Computed values

rhombohedral ordered Hf₀.₄Zr₀.₆N in #166 / r2SCAN meta-GGA / volume per atom: 12 A^3/atom
cubic ZrS₂ in #225 / r2SCAN meta-GGA / volume per atom: 20 A^3/atom
rhombohedral ordered Mg₀.₇₅Zn₀.₂₅O in #166 / MACE-MPA-0 (machine-learned potential) / volume per atom: 10 A^3/atom
monoclinic GeC in #8 / GFN1-xTB (tight binding) / volume per atom: 13 A^3/atom
tetragonal NiPtAg₂Cu₄ in #123 / PET-OMAD-S (machine-learned potential) / volume per atom: 13 A^3/atom
monoclinic Cu₃Fe₂CoO₆ in #12 / PBE+U / volume per atom: 10 A^3/atom
trigonal Si₂CGe in #156, uniaxial [0001] strain of -3.6% / GFN1-xTB (tight binding) / volume per atom: 16 A^3/atom
orthorhombic ordered SnS₁.₅Se₀.₅ in #44 / PBE+D3(BJ) / volume per atom: 24 A^3/atom
tetragonal ordered Mg₀.₅Zn₀.₅O in #115, biaxially strained by -1.2% in the (001) plane / DFT (PBE) / volume per atom: 12 A^3/atom
cubic ordered SrTi₀.₅Zr₀.₅O₃ in #225 / rigid-ion Morse (force field) / volume per atom: 13 A^3/atom
tetragonal SrSnO₃ / rigid-ion Morse (force field) / volume per atom: 13 A^3/atom [lab value: SrSnO3 (Pnma): volume = 13.13 Å³/atom (diffraction)]
tetragonal Li₂NbSe₂ in #115, biaxially strained by +2.4% in the (001) plane / MACE-MPA-0 (machine-learned potential) (remark: doubtful: it relaxed to a cell whose proportions differ from the given one's by over 8%) / volume per atom: 21 A^3/atom